DFT results

formula  space group  system  method  remark  result  expt.
SnPS3  R-3, no. 148  nanosheet, 1-layer  r2SCAN meta-GGA  -  computed band gap 1.9 eV  -
Sc3PdAl3Si2  P-62m, no. 189  -  r2SCAN+D3(BJ)  -  density of states within about 0.2 eV of the Fermi level 0.371 states/eV per atom  -
Mg2InSbN4  Pmn21  Bi substituting for Mg, 1 in 8  HSE06 hybrid DFT  -  computed widest gap near the Fermi level 1.151 eV; computed gap between filled and empty levels 0.000 eV  -
Ti2Pd3  Cmcm, no. 63  (100)-oriented surface, 21.1 Å thick film  r2SCAN meta-GGA  -  work function 4.8 eV  -
Ti3Ta2NbRu6  P4mm, no. 99  molybdenum atom occupying a tantalum lattice site (site 2 of 2), 1 out of 4  SCAN  -  density of states within about 0.4 eV of the Fermi level 0.755 states/eV per atom  -
Sr4Zn2N2AsP  Pm, no. 6  -  HSE06 hybrid DFT  -  computed band gap 1.6 eV  -
Y6BS5  C2/m, no. 12  neutral sulfur monovacancy (site 2 of 3), supercell of 36 atoms  HSE03  -  density of states within about 0.4 eV of the Fermi level 0.306 states/eV per atom  -
Ti4Si3Ge  P2/m  neutral Ti-on-Si antisite (site 3 of 3), 32-atom cell  rMS-RPBEl  -  density of states within about 0.4 eV of the Fermi level 0.618 states/eV per atom  -
LaNi2BiAs  P4/nmm, no. 129  -  DFT (PBEsol)  -  computed band gap 0.0 eV  -
Au4Ag3Sn2  C2/m  (100) surface, 8.7 Å film  DFT (PBEsol)  doubtful: the cells may differ in a second way, such as a distortion that only some of them made, so their differences needn't come from the stated change  surface energy 0.8 J/m2  -
Na2ZnSiSe4  I-4, no. 82  (100)-oriented surface, 13.3 Å thick film  r2SCAN meta-GGA  -  electron affinity 3.2 eV  -
MgB4  Pnma  -  SCAN  doubtful: it includes the strain energy of another functional's geometry  formation energy -0.2 eV/atom  formation enthalpy = -73.67 kJ/mol (calorimetry)